- Cu(C₄H₄N₂)(SCN) (#4): HSE electronic permittivity 3.43, refractive index 1.85, birefringence 0.397, reflectance below the gap 0.089, electronic polarisability 16.7 Å³ per formula unit
- LuY3O6 (C2): HSE electronic permittivity 3.57, refractive index 1.89, birefringence 0.002, reflectance below the gap 0.095, electronic polarisability 16.1 Å³ per formula unit
- As1 Ga1 Se1 Si1 (#156): r2SCAN and r2SCAN+rVV10 electronic permittivity 8.16, ionic permittivity 1.34, refractive index 2.86, birefringence 0.489, reflectance below the gap 0.232, electronic polarisability 16.0 Å³ per formula unit
- B6 Ba7 Nb1 O18 (#148): HSE electronic permittivity 3.09, refractive index 1.76, birefringence 0.019, reflectance below the gap 0.075, electronic polarisability 46.8 Å³ per formula unit
- O14 Tl3 V5 (#157): r²SCAN electronic permittivity 4.96, ionic permittivity 18.4, refractive index 2.23, birefringence 0.341, reflectance below the gap 0.145, electronic polarisability 46.0 Å³ per formula unit
- Ge1 Li2 S4 Sr1 (#121): r²SCAN electronic permittivity 4.54, ionic permittivity 4.59, refractive index 2.13, birefringence 0.010, reflectance below the gap 0.130, electronic polarisability 21.8 Å³ per formula unit
- Rb1 Se2 Sm1 (#166): HSE electronic permittivity 4.88, refractive index 2.21, birefringence 0.257, reflectance below the gap 0.142, electronic polarisability 16.9 Å³ per formula unit
- La2 Mn2 O3 Se2 (#139): HSE electronic permittivity 5.88, refractive index 2.42, birefringence 0.096, reflectance below the gap 0.173, electronic polarisability 23.9 Å³ per formula unit
- LaSc₃(BO₃)₄ (lanthanum scandium borate) (#15): HSE electronic permittivity 3.30, refractive index 1.82, birefringence 0.083, reflectance below the gap 0.084, electronic polarisability 23.0 Å³ per formula unit [measured: LaSc3(BO3)4 (phase not stated): refractive index 1.8272 (single crystal, at 1000 nm, along y)]
- α-La₂W₂O₉: HSE electronic permittivity 4.26, refractive index 2.06, birefringence 0.153, reflectance below the gap 0.121, electronic polarisability 21.8 Å³ per formula unit
- Ba1 Ca1 O7 V2 (#62): HSE electronic permittivity 3.31, refractive index 1.82, birefringence 0.044, reflectance below the gap 0.084, electronic polarisability 17.2 Å³ per formula unit
- Ge₃N₄ (trigermanium tetranitride) (#220): HSE electronic permittivity 5.02, refractive index 2.24, birefringence 0.000, reflectance below the gap 0.147, electronic polarisability 10.8 Å³ per formula unit [measured: Ge3N4 (Fd-3m): refractive index 2.4 (Brillouin scattering combined with laser ultrasonics)]
- Fe(H₂PO₄)₂·2H₂O (#14): HSE electronic permittivity 2.45, refractive index 1.56, birefringence 0.070, reflectance below the gap 0.048, electronic polarisability 14.6 Å³ per formula unit
- BiGaTeO6 (P312): HSE electronic permittivity 4.42, refractive index 2.10, birefringence 0.009, reflectance below the gap 0.126, electronic polarisability 14.7 Å³ per formula unit
- Sn₂O₃ (ditin trioxide) (#148): r2SCAN and r2SCAN+rVV10 electronic permittivity 4.37, ionic permittivity 4.87, refractive index 2.09, birefringence 0.098, reflectance below the gap 0.124, electronic polarisability 10.6 Å³ per formula unit
- MgGa2TeSe3 (P1): r2SCAN and r2SCAN+rVV10 electronic permittivity 6.39, ionic permittivity 2.82, refractive index 2.53, birefringence 0.081, reflectance below the gap 0.188, electronic polarisability 28.8 Å³ per formula unit
- SnTaF7 (P21/m): HSE electronic permittivity 2.78, refractive index 1.67, birefringence 0.018, reflectance below the gap 0.063, electronic polarisability 11.0 Å³ per formula unit
- BiNbO₄ (bismuth orthoniobate) (#36): HSE electronic permittivity 5.45, refractive index 2.34, birefringence 0.126, reflectance below the gap 0.160, electronic polarisability 11.9 Å³ per formula unit
- Ga2 S2 Se2 Zn1 (#5): r²SCAN electronic permittivity 6.11, ionic permittivity 3.11, refractive index 2.47, birefringence 0.012, reflectance below the gap 0.180, electronic polarisability 23.8 Å³ per formula unit
- P2 Sb1 Se6 Tl1 (#4): HSE electronic permittivity 8.13, refractive index 2.85, birefringence 0.214, reflectance below the gap 0.231, electronic polarisability 45.4 Å³ per formula unit
- NiAs-type magnesium telluride: r2SCAN and r2SCAN+rVV10 electronic permittivity 7.59, ionic permittivity 9.97, refractive index 2.75, birefringence 0.014, reflectance below the gap 0.218, electronic polarisability 8.53 Å³ per formula unit
- C12H6KN4O2S (P21/m): r2SCAN+rVV10 and HSE06 (remark: has imaginary modes) electronic permittivity 3.11, ionic permittivity 0.96, refractive index 1.76, birefringence 0.397, reflectance below the gap 0.076, electronic polarisability 28.0 Å³ per formula unit
- SrGe(PO4)2 (C2/c): r²SCAN electronic permittivity 2.79, ionic permittivity 5.26, refractive index 1.67, birefringence 0.022, reflectance below the gap 0.063, electronic polarisability 13.1 Å³ per formula unit
- Cu1 Gd3 O6 (#2): r2SCAN and HSE06 electronic permittivity 4.71, ionic permittivity 12.8, refractive index 2.17, birefringence 0.371, reflectance below the gap 0.136, electronic polarisability 17.6 Å³ per formula unit